Simulation summary

rVV10 gives rhombohedral GeAs₂S₂Te₂ (No. 160) a volume of 25 Å³/atom.
DFT-LDA gives monoclinic TaPt₂Te₆ (No. 12) (P = 4.5 GPa) a volume of 24 Å³/atom.
HSE06@PBE gives bulk Janus 3R-MoSSe (biaxial ε∥ = +1%, (0001) plane) a calculated band gap of 1.1 eV. As measured, MoSSe (P3m1) has a band gap of 1.96 eV (film, 1 layer, 13 K, scanning tunnelling spectroscopy).
MACE-MPA-0 (machine-learned potential) predicts that trigonal Sc₂GaAlN₄ (No. 156) has a shear modulus (Hill average) of 58.18 GPa, a Young's modulus (Hill average) of 155.0 GPa, an elastic constant C11 of 245.6 GPa, an elastic constant C12 of 110.3 GPa, an elastic constant C13 of 115.3 GPa and an elastic constant C33 of 211.0 GPa.